Q: What does PBE0@PBE give for cubic Cs3AlF6 (Fm-3m) (-1% uniaxial strain along [110])?
A: The calculated band gap is 9.6 eV.

Task: estimate the PET-MAD-S 1.6 (machine-learned potential) result for rhombohedral AgYS₂ (R3̄m).
Answer: elastic stiffness constant C44 8.36 GPa and Poisson's ratio (Voigt–Reuss–Hill average) 0.388

Task: estimate the Tersoff (force field) result for 3C-silicon carbide (F4̄3m) (under uniaxial strain of +1% in the [001] direction).
Answer: strain-induced change in total energy 1.212 meV per atom and uniaxial stress (+ tensile, − compressive) 3.857 GPa

Q: What does PW91 give for hexagonal MoReS₄ (P6̄m2)?
A: The D(E) averaged from about 0.2 eV below to about 0.2 eV above E_F is 0.580 states/eV per atom.

Task: estimate the DFT (PBE) result for tetragonal BST50 (BaSrTi₂O₆) (P4/mmm).
Answer: volume per atom 13 Å3/atom

Q: What does GFN1-xTB (tight binding) give for B31 nickel monosilicide (remark: doubtful: it relaxed to a cell whose proportions differ from the given one's by over 8%)?
A: The volume per atom is 14 Å3/atom.
Measurements on it find a volume of 12.09 Å³/atom (diffraction).

Q: What does MACE-MPA-0 (machine-learned potential) give for rhombohedral SnGeHfZrO₆ (R3m)?
A: The formation energy per atom is -2.6 eV per atom.

Task: estimate the MACE-MPA-0 (machine-learned potential) result for tetragonal Hf₃GeO₈ (P4/mmm).
Answer: volume per atom 11 Å3/atom

Task: estimate the DFT (PBEsol) result for beta-cadmium diphosphide (P4₃2₁2).
Answer: crystallographic density D_x 4.223 g cm⁻³, mean NN distance 2.289 Å, cell length a 5.274 Å, c 19.72 Å and average of the 4 shortest interatomic distances from the Cd site 2.561 Å
Experiment gives it a = 5.28, c = 19.7 Å (tetragonal). Experiment gives CdP2 (α, Pna21) a density of 4.18 g/cm³ (single crystal, X-ray).

Q: What does PBE+D3(BJ) give for rhombohedral MnBi₂Se₂Te₂ (R3m)?
A: The cell length a is 4.162 Å, the c is 38.97 Å, the crystallographic density D_x is 7.549 g cm⁻³, the mean NN distance is 2.867 Å, the minimum distance from Bi to its nearest neighbors is 2.868 Å and the maximum first-shell bond length around bismuth is 3.219 Å.

Task: estimate the DFT (PBE) result for monoclinic NiPt (P2) (under uniaxial strain of +0.8% in the [001] direction).
Answer: D(E) averaged from about 0.2 eV below to about 0.2 eV above E_F 1.567 states/eV per atom, spin polarization near the Fermi level -58.46 %, largest local spin magnetic moment μ_spin 0.813 μB, strain-induced change in total energy 0.633 meV per atom and uniaxial stress (+ tensile, − compressive) 1.877 GPa
Experiment gives unstrained Ni0.5Pt0.5 (alloy, Fm-3m) an ordered moment of 0.28 μB (for Ni, magnetic diffuse neutron scattering).

Task: estimate the r2SCAN meta-GGA result for trigonal ordered Ta₀.₅Nb₀.₅N (P3m1).
Answer: D(E) averaged from about 0.2 eV below to about 0.2 eV above E_F 0.227 states/eV per atom and average band velocity magnitude at E_F 3.341 10⁵ m/s

Q: What does DFT (PBE) give for rhombohedral ordered Sc₀.₅In₀.₅N (R3̄m) ((0001)-plane biaxial strain: +1%)?
A: The strain-induced change in total energy is 2.917 meV per atom and the avg. in-plane stress (+ = tension) is 3.959 GPa.

Task: estimate the PET-OMAD-S (machine-learned potential) result for Ti5Nb (Pmm2) (-3% biaxial strain in the (001) plane).
Answer: volume per atom 16 Å3/atom

Task: estimate the DFT (PBE) result for monoclinic ordered Mo₀.₃₇₅W₀.₆₂₅N (C2/m) (under uniaxial strain of -2.4% in the [001] direction).
Answer: D(E) averaged from about 0.4 eV below to about 0.4 eV above E_F 0.409 states/eV per atom, strain-induced change in total energy 12.33 meV per atom and uniaxial stress (+ tensile, − compressive) -15.85 GPa

Task: estimate the PBE+D3(BJ) result for tetragonal In₄P₂AsSb (P4̄m2) ((001)-plane biaxial strain: -1.5%).
Answer: strain-induced change in total energy 3.018 meV per atom and avg. in-plane stress (+ = tension) -1.142 GPa

Task: estimate the SevenNet-l3i5 (machine-learned potential) result for orthorhombic IrCu₂Al (Cmmm).
Answer: bulk modulus B 185 GPa

Q: What does DFT (PBE) give for rhombohedral Y₂FeAl₃ (R3̄m)?
A: The volume per atom is 19 Å3/atom.

Task: estimate the PET-OMat-S (machine-learned potential) result for hexagonal ordered Si₁.₅Ge₀.₅C (P6₃mc).
Answer: volume per atom 13 Å3/atom

Task: estimate the rVV10 result for MoTi4V2N7 (R3m) (remark: doubtful: it includes the strain energy of another functional's geometry).
Answer: formation energy per atom -1.3 eV per atom

Task: estimate the DFT-LDA result for rhombohedral ordered Zr₀.₂Ti₀.₈N (R3̄m) ((0001)-plane biaxial strain: +0.8%).
Answer: out-of-plane strain normal to (0001) -0.622 %

Task: estimate the DFT (PBEsol) result for cubic Au₂AgCu (Fm3̄m).
Answer: formation energy per atom 0.0 eV per atom

Task: estimate the vdW-DF-cx result for IrWO5 (Amm2) (remark: doubtful: it includes the strain energy of another functional's geometry).
Answer: formation energy per atom -1.4 eV per atom

Task: estimate the r2SCAN meta-GGA result for orthorhombic CaCdMn₂Bi₄ (Pmm2).
Answer: volume per atom 28 Å3/atom